At the PBE+D3 level, monoclinic KEuPSe4 (No. 11) shows a unit-cell edge length a of 6.706 angstrom, a cell parameter along the b axis of 6.839 angstrom, a lattice parameter c of 8.957 angstrom and a β angle of 108.38 °. Measurements on KEuPSe4 (P21/m) find a = 6.847, b = 6.952, c = 9.044 Å (crystal structure refinement, on the paper's own axes).

According to rVV10, BaAg2SnS4 (I222) has a computed E_gap of 0.17 eV. Experimentally, BaAg2SnS4 (I222) has a band gap of 1.77 eV (powder, UV-Vis-NIR diffuse reflectance).

At the OFR2 level, CoS2 (Pa-3) shows an average volume per atom of 13.7 Å³ per atom. Experimentally, it has a volume of 14.16 Å³/atom (295 K, diffraction).

At the revPBE+D3 level, Rh2S3 (Pbcn) shows a computed minimum vertical gap between the valence and conduction bands of 0.28 eV. Experimentally, it has a band gap of 0.8 eV (300 K, thermal activation).

According to HSE06+D3, orthorhombic chromium(II) chloride (CrCl2) (No. 58) (remark: D3 may have made this false) has a unit-cell edge length a of 5.807 angstrom, a cell parameter along the b axis of 6.548 angstrom and a lattice parameter c of 3.442 angstrom. When it is measured, a = 6.621, b = 5.957, c = 3.48 Å (diffraction, on the paper's own axes).

According to revPBE, CoBr2 (P-3m1) (remark: it relaxed far from the starting structure) has a unit-cell edge length a of 3.821 angstrom and a lattice parameter c of 8.459 angstrom. As measured, it has a = 3.728 Å (CdI2 type).

At the GGA-PBEsol level, B6O (R-3m) shows a G_iso of 207 GPa, an isotropic modulus of elasticity E of 479 GPa, an isotropic Poisson's ratio of 0.158, an elastic stiffness c11 of 593 GPa, an elastic stiffness c12 of 133 GPa and an elastic stiffness c13 of 53.8 GPa. Experiment gives B6O (R-3m) a shear modulus of 206 GPa (polycrystal) and a Young's modulus of 484 GPa (polycrystal, 99% dense, pulse-echo ultrasound).

At the optB86b-vdW level, rock-salt vanadium nitride shows an average volume per atom of 8.6 Å³ per atom. When VN (Fm-3m) is measured, the volume is 8.77 Å³/atom (diffraction).